## rhombohedral MgGe4Se5 [R-3m]
HSE06 results
calculated band-gap energy: 0.6 eV

## wurtzite CoO [P6_3mc]
r2SCAN results
V/N: 12 Å³ per atom
experiment: CoO (Fm-3m): volume = 9.65 Å³/atom (diffraction)